crystal, symmetry, case, functional, remark, result, experiment
CdSnN₂, "I4₁/amd, no. 141", -, PET-OMat-S (machine-learned potential), -, volume 13.4 Å³/atom, -
Nb₆Pt₇, "R3̄m, no. 166", -, PBEsol, -, bulk modulus 254 GPa, -
Sb₃TeS₂, "P3̄m1, no. 164", -, LDA, doubtful: it includes the strain energy of another functional's geometry, energy of formation -0.27 eV/atom, -
LiAcFeH₆, "P3m1, no. 156", "-1.5% strain along [0001], no Poisson relaxation", HSE06, -, mean distance to the nearest neighbour 1.744 Å; shortest distance from Li to its first shell of neighbours 1.972 Å; longest distance from Li to its first shell of neighbours 1.972 Å, -
Y₅Ti₃N₈, "I4/mmm, no. 139", ordered C2/m structure with 58% unlike-atom pairs, r2SCAN+SOC, doubtful: it includes the strain energy of another functional's geometry, energy of formation -1.75 eV/atom, -
Co₂Pt₃Ni₂, "R3m, no. 160", -, PBEsol+DMFT, -, largest lasting moment of a d shell in the paramagnet 1.473 μB; largest instantaneous moment of a d shell 1.851 μB; mass enhancement of the quasiparticles 3.112, -
NaCu₃ZrSe₂S₂, "Cmm2, no. 35", -, vdW-DF-cx, -, calculated band gap 1.55 eV, -
rhombohedral BiFeO₃, "R3c, no. 161", (112̄0) in-plane biaxial strain of +2%, PBEsol, -, volume 12.4 Å³/atom, "unstrained BiFeO3 (R3c): volume 12.36 Å³/atom (296 K, diffraction)"
La₃CuZrS₇, "P6₃, no. 173", -, r2SCAN, -, static permittivity 15.3, -
Sn₃V₃C₄Ge₂, "Pmm2, no. 25", -, r2SCAN, -, density of states within about 0.4 eV of the Fermi level 0.619 states/eV per atom, -
FrKMnF₅, "Pmmm, no. 47", "+3.6% shear, axes [001] and [100]", AK13, -, largest spin moment on one atom 3.787 μB, -
SrMg2P2, I4/mmm, -, r2SCAN, -, hole mass (harmonic mean over directions) 0.501 m_e, -
Mg₃S₂Se, "Cm, no. 8", -, r2SCAN, -, energy relative to the Cc order 2.612 meV/atom, -
HfS₂O₆, "P3̄m1, no. 164", -, rev-vdW-DF2, -, mean electron mass 0.85 m_e, -
Y₃Ge₇, "Cmmm, no. 65", (001) in-plane biaxial strain of +3.6%, r2SCAN, -, lattice constant a 4.150 Å; lattice constant b 25.91 Å; lattice constant c 3.994 Å; density 5.997 g/cm³; mean distance to the nearest neighbour 2.856 Å; shortest distance from Ge to its first shell of neighbours 2.595 Å, -
Pb₂CoTeO₆, "R3̄, no. 148", "+3.6% strain along [0001], no Poisson relaxation", r2SCAN, -, "largest spin moment on one atom 2.705 μB; energy relative to the unstrained cell 10.52 meV/atom; uniaxial stress, positive in tension 7.258 GPa", "unstrained Pb2CoTeO6 (monoclinic ordered double perovskite, P21/c): ordered moment 2.43 μB (for Co, 5 K, neutron powder diffraction)"
Fe2CoPd8, C2/m, -, SevenNet-l3i5 (machine-learned potential), without LO-TO splitting, top optical phonon 307 cm-1, -
CuFeBr₂I₂, "P1, no. 1", (010) in-plane biaxial strain of +1%, PET-OMat-S (machine-learned potential), -, "energy relative to the unstrained cell 0.336 meV/atom; mean in-plane stress, positive in tension 0.149 GPa", -
MnFe₆, "C2/m, no. 12", uniaxial strain ∥ [010]: +3%, HSE06, not the ground state; doubtful: it relaxed to a cell whose proportions differ from the given one's by over 8%, volume 13.5 Å³/atom, -
hexagonal La₂O₂S, -, (0001) in-plane biaxial strain of +3%, r2SCAN, -, "energy relative to the unstrained cell 18.19 meV/atom; mean in-plane stress, positive in tension 4.726 GPa", -
HgAl4As4Se, R3m, on the lattice of HgGa4As4Se, BLYP, -, mean electron mass 0.11 m_e, -
IF₅, "Cmc2₁, no. 36", (001) in-plane biaxial strain of +1%, HSE06+D3, -, volume 17.2 Å³/atom, unstrained IF5 (C2/c): volume 15.91 Å³/atom (diffraction)
MgRuNi₂C, "P4/mmm, no. 123", -, PBEsol, -, bulk modulus 211 GPa, -
Y₃Co₂Sn₃, "C2/m, no. 12", (001) in-plane biaxial strain of -1.5%, r2SCAN, -, volume 21.8 Å³/atom, -
ScZn₅, "P6/mmm, no. 191", -, AM05, doubtful: it includes the strain energy of another functional's geometry, energy of formation -0.23 eV/atom, -
KAlSe₂, "I4/mcm, no. 140", (001) in-plane biaxial strain of +2.4%, HLE17, -, hole mass (harmonic mean over directions) 1.722 m_e; median energy of the optical transitions 6.979 eV, -
NdRh₂Cd, "Pmma, no. 51", -, HSE06, doubtful: it includes the strain energy of another functional's geometry, energy of formation -0.55 eV/atom, -
HfTa₅C₃Ge₃, "P3m1, no. 156", -, optB88-vdW, doubtful: it includes the strain energy of another functional's geometry, energy of formation 0.07 eV/atom, -
YCu2Si2, I4/mmm, at 16 GPa, PBEsol, -, volume 13.8 Å³/atom, -
BaLaFeTiO₆, "I4̄, no. 82", -, PBEsol+DMFT, not the ground state, largest lasting moment of a d shell in the paramagnet 4.665 μB; largest instantaneous moment of a d shell 4.697 μB, -
MoPt₂, "Immm, no. 71", pressure: 12 GPa, HSE12s, -, density of states within about 0.2 eV of the Fermi level 0.474 states/eV per atom; mean Fermi velocity 6.658 10⁵ m/s, -
Mn₂Pd₅Si, "Pbam, no. 55", -, r2SCAN, not the ground state, volume 14.6 Å³/atom, -